{"formula": "SnGePb6", "sg": "P-42m", "xc": "GGA-PBEsol", "enthalpy of formation [eV/atom]": 0.28}
{"formula": "Ga4PNSb2", "sg": "I-4", "xc": "PET-OMat-S (machine-learned potential)", "volume per atom [Å³/atom]": 21.7}
{"formula": "Re2SSeTe2", "sg": "P3m1", "xc": "rVV10", "density of electronic states g(E) within roughly 0.2 eV on either side of the Fermi level [states/eV per atom]": 0.922}
{"formula": "MnAs", "sg": "P63/mmc", "experiment": "saturation moment per atom = 1.7 μB (NiAs type, extrapolated to 0 K, magnetization)", "xc": "GGA-PBEsol", "net spin moment [μB per atom]": 1.26}
{"formula": "BN", "case": "sheet", "xc": "SCAN", "calculated lowest direct bandgap [eV]": 5.285}
{"formula": "Fe2PtNi2 intermetallic", "sg": "R-3m", "xc": "GGA-PBE", "density of electronic states g(E) within roughly 0.2 eV on either side of the Fermi level [states/eV per atom]": 0.831, "spin polarisation near the Fermi level [%]": -58.16, "max. atomic spin moment ms [μ_B]": 2.706}
{"formula": "CdGe2Cl6", "sg": "P-3m1", "xc": "r2SCAN+rVV10", "volume per atom [Å³/atom]": 25.0}
{"formula": "Pb2SbVO6", "sg": "Amm2", "xc": "SCAN", "net spin moment [μB per atom]": 0.17}
{"formula": "Pb2ZrTiO6", "sg": "P4mm", "case": "-0.5% biaxial strain in the (001) plane", "xc": "PET-OMAD-S (machine-learned potential)", "volume per atom [Å³/atom]": 13.4}
{"formula": "WV3O8", "sg": "Pmmm", "case": "+6.75% shear strain between [010] and [001]", "xc": "GGA-PBE", "density of electronic states g(E) within roughly 0.4 eV on either side of the Fermi level [states/eV per atom]": 0.514, "spin polarisation near the Fermi level [%]": 72.15, "max. atomic spin moment ms [μ_B]": 1.562, "strain energy Es [meV per atom]": 7.628, "τ [GPa]": 3.526}
{"formula": "lithium metaniobate (LiNbO3)", "sg": "C2/m", "case": "[010] axis strained uniaxially by -0.8%", "xc": "LDA", "effective mass of electrons [m0]": 1.20}
{"formula": "P4Te3", "sg": "R-3m", "xc": "PBE+D3(BJ)", "enthalpy of formation [eV/atom]": 0.18}
{"formula": "indium gallium nitride InGa2N3", "sg": "P3m1", "xc": "PET-OMAD-S (machine-learned potential)", "volume per atom [Å³/atom]": 12.7}
{"formula": "Hf2TiGeO8", "sg": "P2", "xc": "r²SCAN", "remark": "doubtful", "effective mass of electrons [m0]": 1.27}
{"formula": "cubic rubidium calcium trifluoride", "experiment": "band gap = 10.8 eV (perovskite, impurity luminescence excitation spectrum)", "xc": "GW (G0W0 from PBEsol)", "calculated lowest direct bandgap [eV]": 10.26}
{"formula": "SnSi4C5", "sg": "I-4", "case": "at 12 GPa", "xc": "GGA-PBEsol", "lattice constant a [Å]": 6.956, "cell parameter along the c axis [Å]": 4.416, "theoretical density [g/cm^3]": 4.525, "average nearest-neighbour interatomic distance [Å]": 1.881, "smallest first-neighbour distance of silicon [Å]": 1.852, "longest Si bond length in the first coordination shell [Å]": 1.882}
{"formula": "potassium aluminum tin oxide KAlSnO4", "sg": "P31c", "xc": "rSCAN", "remark": "doubtful", "reciprocal of the direction-averaged inverse hole effective mass [m0]": 2.872}
{"formula": "Fe4Co3Pd intermetallic", "sg": "P4/mmm", "case": "ordered P4/mmm structure with 50% unlike-atom pairs", "xc": "LDA", "density of electronic states g(E) within roughly 0.4 eV on either side of the Fermi level [states/eV per atom]": 1.625, "spin polarisation near the Fermi level [%]": 20.03, "max. atomic spin moment ms [μ_B]": 1.660, "energy relative to the Im-3m ordering [meV per atom]": -82.04}
{"formula": "zinc metatitanate (ZnTiO3)", "sg": "Pna21", "case": "biaxially strained by +1.5% in the (001) plane", "xc": "PET-OMat-S+D3(BJ) (machine-learned potential)", "remark": "without LO-TO splitting", "top zone-centre optical mode [cm⁻¹]": 749}
{"formula": "lanthanum chromium germanide LaCrGe3", "sg": "P63/mmc", "case": "(0001) biaxial strain, ε∥ = -3%, ε⊥ = 0", "experiment": "unstrained LaCrGe3 (hexagonal, P63/mmc): saturation moment per atom = 0.25 μB", "xc": "revPBE", "net spin moment [μB per atom]": 0.24}
{"formula": "potassium bismuth tin oxide KBiSn2O6", "sg": "Amm2", "case": "8 GPa", "xc": "GGA-PBEsol", "lattice constant a [Å]": 8.037, "unit-cell parameter b [Å]": 5.644, "cell parameter along the c axis [Å]": 5.717, "theoretical density [g/cm^3]": 7.445, "average nearest-neighbour interatomic distance [Å]": 2.103, "mean Sn-site bond distance (CN = 6) [Å]": 2.025}
{"formula": "calcium cadmium tin sulfide Ca2CdSnS4", "sg": "P4/mmm", "xc": "LDA", "volume per atom [Å³/atom]": 21.6}
{"formula": "hafnium aluminum carbide Hf3Al3C5", "sg": "P63/mmc", "case": "2 GPa", "xc": "GGA-PBE", "lattice constant a [Å]": 3.319, "cell parameter along the c axis [Å]": 27.38, "theoretical density [g/cm^3]": 8.604, "average nearest-neighbour interatomic distance [Å]": 2.127, "smallest first-neighbour distance of carbon [Å]": 1.916, "longest C bond length in the first coordination shell [Å]": 2.347}
{"formula": "GeSb2Se4", "sg": "R-3m", "xc": "optB86b-vdW", "calculated Eg [eV]": 0.00}
{"formula": "Ru7Rh2Pt5 intermetallic", "sg": "P3m1", "case": "biaxially strained by +0.8% in the (10-10) plane", "xc": "r²SCAN", "density of electronic states g(E) within roughly 0.4 eV on either side of the Fermi level [states/eV per atom]": 1.169, "strain energy Es [meV per atom]": 2.755, "average in-plane normal stress (+ tensile, − compressive) [GPa]": 3.838}
{"formula": "CoNiCu intermetallic", "sg": "P3m1", "xc": "EAM (force field)", "volume per atom [Å³/atom]": 11.3}
{"formula": "Pt2PAsSe6", "sg": "Cm", "case": "constrained to the Ni2PAsSe6 lattice", "xc": "TPSS", "calculated Eg [eV]": 0.00}
{"formula": "gamma-TiCu", "case": "1.5 GPa", "experiment": "TiCu (amorphous) at ambient pressure: density = 6.25 g/cm³; TiCu (γ, B11, P4/nmm) at ambient pressure: a = 3.12, c = 5.9 Å", "xc": "GGA-PBE", "lattice constant a [Å]": 3.111, "cell parameter along the c axis [Å]": 5.905, "theoretical density [g/cm^3]": 6.475, "average nearest-neighbour interatomic distance [Å]": 2.596, "smallest first-neighbour distance of titanium [Å]": 2.635, "longest Ti bond length in the first coordination shell [Å]": 3.150}
{"formula": "MgPbSSe", "sg": "R3m", "xc": "GGA-PBE", "elastic tensor component C13 [GPa]": 39.47, "elastic tensor component C33 [GPa]": 95.77, "elastic tensor component C44 [GPa]": 35.66, "Poisson's ratio (Hill)": 0.276, "longitudinal sound speed in the polycrystalline material [km/s]": 4.020, "polycrystalline transverse sound velocity [km/s]": 2.236}
{"formula": "Pb2ZrSnO6", "sg": "Pm", "case": "on the lattice of Pb2ZrTiO6", "xc": "HSE03", "calculated Eg [eV]": 3.15}
{"formula": "copper(I) chromite (CuCrO2)", "sg": "C2/m", "case": "(001) biaxial strain, ε∥ = +1%, ε⊥ = 0", "experiment": "unstrained CuCrO2 (R-3m): ordered moment = 2.8 μB (single crystal, for Cr, 5 K, neutron diffraction)", "xc": "PW91", "max. atomic spin moment ms [μ_B]": 2.716}
{"formula": "hafnium niobium nitride HfNb5N6", "sg": "P-6m2", "xc": "GGA-PBEsol", "density of electronic states g(E) within roughly 0.4 eV on either side of the Fermi level [states/eV per atom]": 0.241}